Q: What does r2SCAN give for Sn3SiO8 [Immm]?
A: The electron effective mass is 0.25 m0.

Task: estimate the PBE result for WMoGe2Si2 [C2/m] (+0.75% biaxial strain in the (010) plane).
Answer: near-Fermi-level density of states (DOS, window half-width ≈ 0.2 eV) 0.156 states/eV per atom

Q: What does revTPSS give for Ti2Pt2GeSi [Pmn2_1]?
A: The calculated VBM–CBM gap is 0.0 eV.

Q: What does PW91 give for a sheet of WTiMoS6 (-1% uniaxial strain in its plane, at right angles to a shortest lattice vector)?
A: The VBM depth below vacuum is 6.2 eV.

Q: What does CHGNet 0.3.0 (machine-learned potential) give for BaNi2As2 [C2/m] (-2% biaxial strain in the (001) plane)?
A: The strain energy is 3.848 meV atom⁻¹ and the avg. in-plane stress (+ = tension) is -1.614 GPa.

Q: What does mBJ give for MgCd2Se3 [P21] (+0.5% uniaxial strain along [010])?
A: The electron effective mass is 0.22 m0.

Task: estimate the GW (G₀W₀@PBE) result for AlBN2 [P3m1] (-2.4% biaxial strain in the (0001) plane).
Answer: calculated VBM–CBM gap 5.2 eV

Task: estimate the PET-MAD-S 1.6+D3(BJ) (machine-learned potential) result for In5PAs4 [I-4] (-2% uniaxial strain along [100]).
Answer: strain energy 1.579 meV atom⁻¹ and uniaxial normal stress (compression negative) -0.936 GPa

Q: What does r2SCAN give for Zn4GeSiO8 [I-4] (+2% uniaxial strain along [110], other dimensions held) (remark: doubtful)?
A: The m_h* (harmonic average over directions) is 3.135 m0.

Task: estimate the PW91 result for Hf2ZrNb2N5 [R-3m].
Answer: near-Fermi-level density of states (DOS, window half-width ≈ 0.2 eV) 0.373 states/eV per atom

Task: estimate the PBE+D3 result for Au3Ag3In2 [P-6m2].
Answer: near-Fermi-level density of states (DOS, window half-width ≈ 0.2 eV) 0.345 states/eV per atom

Task: estimate the PBEsol result for Li4YSbO6 [C2].
Answer: density 4.522 g/cm^3, average nearest-neighbor distance 2.043 Å, lattice constant a 5.353 Å, b-axis length 9.154 Å, c lattice constant 5.384 Å and conventional unit cell angle β 111.4 deg

Task: estimate the HSE06@PBE result for cubic silicon nitride.
Answer: calculated VBM–CBM gap 4.8 eV
Experiment gives it a band gap of 4.8 eV (cubic spinel, powder, soft X-ray absorption and emission spectroscopy).

Task: estimate the PET-OMat-S+D3(BJ) (machine-learned potential) result for RuNiGe2 [Pmn2_1] (-2% biaxial strain in the (010) plane).
Answer: strain energy 6.140 meV atom⁻¹ and avg. in-plane stress (+ = tension) -3.418 GPa

Q: What does PET-MAD-S 1.6 (machine-learned potential) give for In2BAsSb2 [Pm]?
A: The lowest optical phonon frequency at Γ (imaginary shown as negative) is 37.14 cm-1.

Task: estimate the PBE result for tin carbide [R-3m].
Answer: near-Fermi-level density of states (DOS, window half-width ≈ 0.2 eV) 0.143 states/eV per atom, polycrystalline shear modulus in the Voigt-Reuss-Hill approximation 39.32 GPa, Hill-averaged Young's modulus 103.3 GPa, stiffness matrix element C11 199.0 GPa, stiffness matrix element C12 50.88 GPa and stiffness matrix element C13 29.25 GPa

Q: What does PBE give for BiAlO3 [R3m] (-2% biaxial strain in the (0001) plane)?
A: The volume per atom is 11 Å³/atom.

Task: estimate the AM05 result for Mg2AgGe [F-43m].
Answer: near-Fermi-level density of states (DOS, window half-width ≈ 0.2 eV) 0.478 states/eV per atom and avg. Fermi velocity v_F 8.384 10⁵ m/s

Task: estimate the PBE result for SrPbZrHfO6 [Pm].
Answer: average nearest-neighbor distance at the 5-coordinate Hf site 2.069 Å

Task: estimate the LDA result for MgY2Ge2 [P4/mbm].
Answer: volume per atom 21 Å³/atom

Q: What does PBE give for In3Cu5O4 [C2]?
A: The minimum first-shell distance around Cu is 1.838 Å and the distance from Cu to its farthest first-shell neighbor is 1.865 Å.

Q: What does PET-OMat-S (machine-learned potential) give for MgCd3Te4 [P1] (Cm order with 42% unlike pairs)?
A: The energy relative to the Pm ordering is 0.003 meV atom⁻¹.

Task: estimate the PET-OMat-S (machine-learned potential) result for TaSnS8 [P422].
Answer: incompressibility 42 GPa

Q: What does PBE give for InGaAl4N6 [Cm] (-0.75% uniaxial strain along [100])?
A: The calculated direct band gap is 2.460 eV.